Mg5CdTe6 (space group P31m) was studied in DFT-r2SCAN, where its calculated bandgap equals 2.73 eV.
Within DFT-r2SCAN, Na2Se (space group Fdd2, #43) is found to have a frequency of the lowest Γ-point optical mode (negative values denote imaginary frequencies) of 22.38 1/cm, a mean electronic dielectric constant ε∞ of 3.826 and a static refractive index n(0) averaged over directions of 1.956.
Within DFT-HSE06, ordered Sn0.375Ge0.625 (space group P-4m2, #115) ((110) plane strained biaxially by +0.75%) is found to have a strain energy of 0.981 meV per atom and an average in-plane stress (tensile positive) of 0.763 GPa.
Within HSE12s, Ta3TiRh4 (space group I4/mmm) is found to have an average volume per atom of 15.2 Å³ per atom.
Within r2SCAN+rVV10, AgCuY (space group Cmcm, #63) is found to have an average volume per atom of 19.4 Å³ per atom.
Within DFT-r2SCAN, Al2Co2Si (space group P-3m1, #164) (uniaxial [0001] strain of +2%) is found to have an average lateral strain of -0.401 %.
LuRb2SbTe4 (space group P2/m, #10) was studied in DFT-r2SCAN, where its frequency of the lowest Γ-point optical mode (negative values denote imaginary frequencies) equals 40.88 1/cm, its mean electronic dielectric constant ε∞ equals 8.132 and its static refractive index n(0) averaged over directions equals 2.852.
Within MACE-MPA-0 (machine-learned potential), spinel In2CdO4 ((111) plane strained biaxially by -2.4%) is found to have an average volume per atom of 14.1 Å³ per atom. Experiment gives unstrained In2CdO4 (Fd-3m) a volume of 13.75 Å³/atom (diffraction).
Within DFT-HSE06, Os2CaAs2 (space group I4/mmm, #139) is found to have a D(E) averaged from about 0.2 eV below to about 0.2 eV above EF of 0.222 states/eV per atom.
Ni2ZrSi2 (space group I4/mmm, #139) (at the lattice parameters of TaNi2Si2) was studied in DFT-HSE06 (remark: without LO-TO splitting), where its ω_max(Γ) equals 534 1/cm.
Ru2TbB2 (space group I4/mmm, #139) was studied in HSE12, where its magnetization M equals 1.22 μ_B/atom.
Zn2Cd2S3Se (space group R3m, #160) was studied in DFT-HSE06, where its calculated minimum vertical band gap equals 2.185 eV and its harmonic mean of the directional hole effective masses equals 0.388 m0.
Al3P2As (space group I-4m2, #119) (at 1 gigapascals) was studied in DFT-r2SCAN, where its calculated minimum vertical band gap equals 2.204 eV.
Within OFR2, Nb3Sb (space group Pm-3n) (at 4 GPa) (remark: doubtful) is found to have a D(E) averaged from about 0.2 eV below to about 0.2 eV above EF of 0.553 states/eV per atom.
Y2SeS (space group R3m) was studied in DFT-PBEsol, where its a-axis length equals 3.852 Å, its c equals 20.41 Å, its density ρ equals 5.486 g cm⁻³ and its average nearest-neighbor distance ⟨dNN⟩ equals 2.740 Å.
Within MACE-MPA-0+D3(BJ) (machine-learned potential), La2NbAsO8 (space group I-4m2) is found to have a transverse elastic wave velocity in the polycrystal of 2.610 km/s and a ΘD (elastic) of 348.1 K.
Ti2WIn (space group P4/mmm) (+2% uniaxial strain along [110]) was studied in DFT-PBEsol, where its frequency of the lowest Γ-point optical mode (negative values denote imaginary frequencies) equals 117.1 1/cm.
Within DFT-PBEsol, CuLuNO (space group P4/mmm, #123) is found to have an elastic modulus C13 of 98.35 GPa, an elastic modulus C33 of 478.3 GPa, an elastic modulus C44 of 78.91 GPa, a Poisson's ratio (Voigt–Reuss–Hill average) of 0.278, an aggregate compressional wave velocity VP of 5.578 km/s and a transverse elastic wave velocity in the polycrystal of 3.095 km/s.
LaOBr (space group P4/nmm, #129) was studied in MACE-MPA-0 (machine-learned potential), where its frequency of the lowest Γ-point optical mode (negative values denote imaginary frequencies) equals 80.30 1/cm.
Within vdW-DF-cx, Li4HCl2Br (space group P2/m, #10) is found to have a harmonic mean of the directional hole effective masses of 1.701 m0.
Hg3MgSeTe3 (space group R3m, #160) (+1.6% biaxial strain parallel to (0001), zero out-of-plane strain) was studied in HISS, where its calculated minimum vertical band gap equals 0.475 eV, its strain energy equals 5.410 meV per atom and its average in-plane stress (tensile positive) equals 1.593 GPa.
tetradymite-type Sb2SeTe2 (space group R-3m) was studied in optB88-vdW (remark: without LO-TO splitting), where its ω_max(Γ) equals 173 1/cm. In experiments on it, the highest zone-centre phonon is 168 cm⁻¹ (rhombohedral tetradymite-type, 300 K, polarised micro-Raman).
Within TM, Hf2SiGe3N8 (space group C2/m, #12) (remark: doubtful: the gap is so narrow that the bands may be inverted) is found to have a me* of 0.18 m0.
CuRu7 (space group Fm-3m, #225) was studied in WC (remark: doubtful), where its D(E) averaged from about 0.2 eV below to about 0.2 eV above EF equals 1.348 states/eV per atom.
wurtsalt ZrZnN2 was studied in B1WC, where its average volume per atom equals 12.0 Å³ per atom.
Within PBEsol+DMFT, pyrochlore V2Lu2O7 is found to have a largest lasting magnetic moment of any d shell in the paramagnetic regime of 0.983 μB and a largest instantaneous d-shell magnetic moment of 1.523 μB.
Ti2Se (space group P63/mmc, #194) (-3.6% biaxial strain parallel to (0001), zero out-of-plane strain) was studied in LAK, where its D(E) averaged from about 0.2 eV below to about 0.2 eV above EF equals 0.512 states/eV per atom, its strain energy equals 32.90 meV per atom and its average in-plane stress (tensile positive) equals -9.434 GPa.
Within PET-OMat-S (machine-learned potential), MnSr2O3 (space group Immm, #71) is found to have an average volume per atom of 15.1 Å³ per atom.
Mo3Nb2Ta (space group P2/m, #10) was studied in DFT-r2SCAN, where its D(E) averaged from about 0.4 eV below to about 0.4 eV above EF equals 0.720 states/eV per atom.
Within SevenNet-0 (machine-learned potential), InTlNa2F6 (space group R3, #146) (applied [0001]–[11-20] shear of +1.5%) is found to have a strain energy of 0.139 meV per atom and a τ of 0.175 GPa.
MgCdSSe (space group P3m1) (+1% biaxial strain in the (0001) plane) was studied in M05-2X, where its calculated bandgap equals 4.50 eV.
Within rev-vdW-DF2, ordered Zr0.5Ti0.5 (space group P-6m2, #187) (SL with (m, n) = (3, 3)) is found to have a calculated bandgap of 0.00 eV.